r²SCAN gives substitutional P on the O site in α-TeO₂ (P4₁2₁2) (with 12.5% phosphorus) a calculated largest energy gap near the Fermi level of 1.028 eV and a calculated energy of the lowest unoccupied state relative to the highest occupied state of 0.000 eV. In experiments on undoped TeO2 (P41212), the band gap is 3.58 eV (powder, 295 K, diffuse reflectance).